r2SCAN run on BeSr2N2 (space group #139) finished: average volume per atom = 17.2 Å³ per atom
r2SCAN run on Al4CoFe2 (space group #139) finished: total magnetic moment per atom = 0.30 μB per atom
r2SCAN run on CsVOF3 (space group Pbam) finished: site magnetic moment (max.) = 0.72 μB, magnetization = 0.00 T, ferromagnetic stabilization energy relative to the lowest competing magnetic order = -10 meV per magnetic atom
r2SCAN+rVV10 run on alpha-As2Te3 (space group #12) finished: average volume per atom = 29.4 Å³ per atom [expt.: volume 28.47 Å³/atom (diffraction)]
r2SCAN run on Sr3B2S6 (space group C2/c), (001) surface finished: ionization energy = 4.97 eV
r2SCAN+rVV10 run on ScSbTe3 (space group Pnma) finished: bulk modulus K = 28 GPa
r2SCAN+U run on Fe5P4O16 (space group #2) finished: average volume per atom = 11.5 Å³ per atom
r2SCAN run on cubic Mg2Ge finished: formation energy = -0.36 eV atom⁻¹ [expt.: formation enthalpy -0.355 eV/atom (least negative of the published measurements)]